First-principles data

At the PBE level, Ag3Hg (Pm-3m) shows a mean density of states in a window of roughly ±0.2 eV centred on E_F of 0.288 states/eV per atom, a Fermi-surface average of v_F of 11.71 10⁵ m/s, an isotropic shear modulus μ (Hill approximation) of 21.82 GPa, a VRH Young's modulus of 60.09 GPa, a second-order elastic constant C11 of 97.54 GPa and a second-order elastic constant C12 of 72.98 GPa.
According to MACE-MPA-0 (machine-learned potential), 8H-SiC (P63mc) (+0.8% biaxial strain in the (0001) plane) has a strain energy of 2.393 meV atom⁻¹ and an average of the two in-plane principal stresses (tension taken as positive) of 4.483 GPa.
According to HSE06@PBE, ordered In0.25Al0.75N (P3m1) (uniaxially strained by -3.6% along [0001], zero transverse strain) has a calculated minimum direct band gap of 2.902 eV.
According to PBEsol, Ti4C3N (Pm-3m) has a volume per atom of 9.8 Å3/atom.
At the PBEsol level, ordered Ge0.5Si0.5O2 (Cmmm) shows a formation energy from the elements of -2.22 eV/atom.
At the PBE level, NTi (P63/mmc) (lattice fixed to that of MoN) shows a mean density of states in a window of roughly ±0.2 eV centred on E_F of 0.554 states/eV per atom.
At the PBEsol level, cubic Laves phase Au2Pb shows a Hill-averaged Poisson ratio of 0.395, a polycrystalline longitudinal sound velocity of 2.943 km s⁻¹, an isotropic aggregate V_S of 1.226 km s⁻¹ and a θ_D from the mean sound velocity of 149.8 K. Measurements on Au2Pb (low-temperature primitive orthorhombic, Pbcn) find a Debye temperature of 133 K (calorimetric, low-temperature heat capacity).
According to PET-OMAD-S (machine-learned potential), KLaO6Ti2 (Amm2) (ε_biax = +1% in the (001) plane, all other strains zero) (remark: without LO-TO splitting) has a top zone-centre optical mode of 680 cm-1.
At the HSE06 level, Cl6Cs2GaLi (R-3m) shows a calculated minimum direct band gap of 4.614 eV.
At the PBE level, a two-dimensional crystal of BiPSe2Te shows an average nearest-neighbor distance ⟨d_NN⟩ of 2.613 angstrom, a thickness t measured between outermost atomic centres of 5.718 angstrom, a cell length a of 3.969 angstrom, a cell parameter along the b axis of 10.36 angstrom and an average distance from the Bi site to its first coordination shell of 2.956 angstrom.
At the r2SCAN level, N8PbSi5 (Pm) shows a calculated bandgap energy of 1.84 eV.
At the GW (G0W0 from PBE) level, ordered Mg0.25Zn0.75O (Pm) (at 4 GPa) shows a calculated bandgap energy of 2.56 eV. As measured, Mg0.25Zn0.75O (alloy, P63mc) has a band gap of 3.83 eV (film, optical absorption).
At the PBEsol level, ordered In0.8Ga0.2P0.8As0.2 (Cm) ((001)-plane biaxial strain: +1%) shows a conduction-band effective mass of 0.04 m_e.
According to PBEsol, AlGaInSb3 (Imm2) (-0.5% [001] uniaxial strain) has a longest Ga bond length in the first coordination shell of 2.673 angstrom and a ⟨ε_⊥⟩ of 0.169 %.
According to PBE, BiGeSbTe4 (C2/m) ((001)-plane biaxial strain: +1%) has a volume per atom of 31.7 Å3/atom.
According to rev-vdW-DF2, BGaNSb (R3m) (remark: doubtful) has a mean density of states in a window of roughly ±0.2 eV centred on E_F of 0.133 states/eV per atom.